{"compound": "monoclinic ZrO2", "space_group": "P21/c, #14", "method": "rigid-ion Morse (force field)", "average volume per atom [Å³/atom]": 12, "observed": "volume 11.74 Å³/atom (diffraction)"}
{"compound": "SrCa3As2H2", "space_group": "Fmmm, #69", "method": "PBE", "average volume per atom [Å³/atom]": 24}
{"compound": "PbGeCl4", "space_group": "C2/m", "method": "PET-OMat-S (machine-learned potential)", "average volume per atom [Å³/atom]": 27}
{"compound": "strontium titanium oxide (SrTiO3)", "space_group": "P4/mbm, #127", "method": "MACE-MPA-0+D3(BJ) (machine-learned potential)", "average volume per atom [Å³/atom]": 12, "observed": "SrTiO3 (Pm-3m): volume 11.91 Å³/atom (diffraction)"}
{"compound": "Bi2OS2", "space_group": "P4/nmm, #129", "method": "PBE+D3(BJ)", "average volume per atom [Å³/atom]": 22}
{"compound": "zinc-blende InSb", "method": "PBE", "average volume per atom [Å³/atom]": 37, "observed": "volume 34.12 Å³/atom (diffraction)"}
{"compound": "europium lutetium vanadium selenide (EuLuV2Se8)", "space_group": "I-4m2, #119", "method": "SevenNet-0 (machine-learned potential)", "average volume per atom [Å³/atom]": 29}
{"compound": "Li2Ga2SeS3", "space_group": "Cm", "method": "PET-OMAD-S (machine-learned potential)", "average volume per atom [Å³/atom]": 20}
{"compound": "ordered In0.25Al0.75N", "space_group": "Cm, #8", "method": "PET-OMAD-S (machine-learned potential)", "average volume per atom [Å³/atom]": 12}
{"compound": "Y2In2Sc4Al3GaN12", "space_group": "C2, #5", "method": "PBE", "average volume per atom [Å³/atom]": 12}
{"compound": "LaYGeI2", "space_group": "P2/m, #10", "method": "PBE+D3(BJ)", "average volume per atom [Å³/atom]": 34}
{"compound": "InAlSb2", "space_group": "R3m", "method": "LDA", "average volume per atom [Å³/atom]": 31}